formula & symmetry & case & method & theoretical bandgap energy [eV] & experimental value \\
\hline
γ-magnesium orthogermanate & - & - & HSE & 5.3 & Mg2GeO4 (spinel, Fd-3m): optical gap = 5.1 eV (film, spectroscopic ellipsometry) \\
vacancy-ordered double perovskite rubidium hexachlorostannate & Fm-3m, no. 225 & -2% uniaxial strain along [001] & RS-DDH & 5.4 & unstrained Rb2SnCl6 (Fm-3m): optical gap = 4.42 eV (powder, diffuse reflectance) \\